Measurements on Au (Fm-3m) find a volume of 16.96 Å³/atom (diffraction).
Q: What does DFT (PBEsol) give for fcc gold?
A: The volume is 17 Å³/atom.

Task: estimate the rSCAN result for Sn2Si3Ge3 (space group Pm) (1 + 1 superlattice) (remark: doubtful: it includes the strain energy of another functional's geometry).
Answer: formation energy 0.1 eV/atom

Q: What does PET-OMAD-S (machine-learned potential) give for Li3PSe2S2 (space group P-42m) (2 + 2 superlattice)?
A: The formation energy is -0.8 eV/atom.

Q: What does DFT (PBE) give for Cs2PdC2 (space group P-3m1) (remark: doubtful)?
A: The hole mass (harmonic mean over directions) is 0.630 m_e.

Task: estimate the GLLB-SC result for a nanosheet of molybdenum diselenide.
Answer: theoretical smallest direct gap 2.078 eV

Q: What does GFN1-xTB (tight binding) give for 2H-WSe2 (space group P63/mmc)?
A: The electron effective mass is 0.56 m_e.

Q: What does DFT (PBEsol) give for Ba2TeSe (space group P4/nmm) (2 + 2 superlattice) (remark: doubtful)?
A: The electron effective mass is 0.35 m_e.

When InSb (zincblende, F-43m) is measured, the formation enthalpy is -29.3 kJ/mol (298 K).
Task: estimate the DFT (PBEsol) result for wurtzite InSb (space group P63mc).
Answer: formation energy -0.1 eV/atom

Q: What does DFT (r2SCAN) give for a nanosheet of tin disulfide (two layers, turned 180°, S over Sn)?
A: The electron affinity is 5.3 eV.

Task: estimate the DFT (PBE) result for Ti2CdZnC2Se2 (space group Pmm2) (2 + 2 superlattice).
Answer: density 5.008 g/cm³, mean distance to the nearest neighbour 2.161 Å, lattice constant a 3.538 Å, lattice constant b 15.36 Å, lattice constant c 5.559 Å and mean distance from Cd to its 2 nearest neighbours 2.258 Å

Q: What does rev-vdW-DF2 give for a nanosheet of lead bromide?
A: The electron affinity is 4.4 eV.

Q: What does DFT (PBEsol) give for SnIn (space group P4/nmm) (2 + 2 superlattice)?
A: The density of states within about 0.4 eV of the Fermi level is 0.465 states/eV per atom.

Q: What does HSE06@PBE give for Cd3MgSe2S2 (space group Cmm2) (1 + 1 superlattice)?
A: The theoretical band gap is 2.0 eV.

Q: What does DFT (PBEsol) give for Nb2Ta2CN2 (space group I-4m2) (1 + 1 superlattice)?
A: The density of states within about 0.4 eV of the Fermi level is 0.436 states/eV per atom.

Task: estimate the DFT (PBE) result for MoHfCN (space group P3m1) (1 + 1 superlattice).
Answer: transverse speed of sound in a polycrystal 3.269 km/s and elastic Debye temperature 480.9 K

Q: What does DFT (LDA) give for BiYO2Cl2 (space group P21/m) (4 + 4 superlattice)?
A: The mean distance from Y to its 4 nearest neighbours is 2.228 Å and the mean distance from Bi to its 4 nearest neighbours is 2.274 Å.

Task: estimate the PET-OMAD-S (machine-learned potential) result for Pd2SiGe (space group Pmc21) (1 + 1 superlattice).
Answer: formation energy -0.6 eV/atom

Q: What does DFT (PBEsol) give for Zr2LaRbO6 (space group Amm2)?
A: The theoretical band gap is 3.1 eV.

Task: estimate the DFT (PBEsol) result for thorium nitride bromide (space group P4/nmm) (remark: doubtful: it relaxed to a cell whose proportions differ from the given one's by over 8%).
Answer: mean electronic relative permittivity 6.583, long-wavelength refractive index (mean over directions) 2.566 and birefringence (extraordinary less ordinary index) -0.163

Q: What does HSE06@PBE give for a nanosheet of BiSbTe3 (two layers, turned 180°, Te over Bi)?
A: The theoretical band gap is 0.8 eV.

Task: estimate the PET-OMat-S (machine-learned potential) result for SnTiO4 (space group P-421m) (2 + 2 superlattice).
Answer: shear modulus (Hill average) 86.76 GPa, Young's modulus (Hill average) 225.1 GPa, Poisson's ratio (Hill average) 0.297, longitudinal speed of sound in a polycrystal 7.417 km/s, transverse speed of sound in a polycrystal 3.983 km/s and elastic Debye temperature 583.8 K

Q: What does DFT (PBE) give for Cd2ZnHgS2Se2 (space group Pm) (2 + 2 superlattice)?
A: The formation energy is -0.5 eV/atom.

Q: What does r²SCAN+D4 give for a sheet of InGaTe2 (remark: doubtful)?
A: The ionization potential is 5.5 eV.

Task: estimate the DFT (r2SCAN) result for W2NbTaC2N2 (space group Pmm2) (3 + 3 superlattice).
Answer: mean distance from Nb to its 6 nearest neighbours 2.235 Å

Q: What does hybrid DFT (HSE06) give for a nanosheet of Ge2SbBiSe5 (two layers, turned 180°, Se over a deeper Se) (remark: doubtful)?
A: The ionization potential is 5.4 eV.

Task: estimate the DFT (PBE) result for NbTaO4F2 (space group P4/mmm) (1 + 1 superlattice).
Answer: volume 16 Å³/atom

Task: estimate the DFT (PBE) result for Al2SbAs (space group P-4m2) (3 + 3 superlattice).
Answer: density 3.890 g/cm³, mean distance to the nearest neighbour 2.580 Å, lattice constant a 4.236 Å, lattice constant c 17.89 Å, mean distance from As to its 4 nearest neighbours 2.523 Å and mean distance from Sb to its 4 nearest neighbours 2.660 Å

Q: What does DFT (PBE) give for Ni2RuPtGe4 (space group Pm)?
A: The density is 9.711 g/cm³, the mean distance to the nearest neighbour is 2.428 Å, the lattice constant a is 5.439 Å, the lattice constant b is 3.545 Å, the lattice constant c is 6.245 Å and the β of the conventional cell is 90.12 °.

Q: What does PET-MAD-S 1.6 (machine-learned potential) give for a nanosheet of ScGe2SbS5 (remark: doubtful: it includes the strain energy of another functional's geometry)?
A: The formation energy is -0.7 eV/atom.

Q: What does MACE-MPA-0 (machine-learned potential) give for SnCu4Mg2Si (space group P-3m1) (2 + 2 superlattice)?
A: The volume is 16 Å³/atom.

Task: estimate the PBE0@PBE result for Zn2Mg2S3Se (space group Cm) (2 + 2 superlattice).
Answer: theoretical band gap 4.1 eV

Task: estimate the DFT (PBE) result for a sheet of WS2 (two layers, parallel, S over S).
Answer: ionization potential 5.3 eV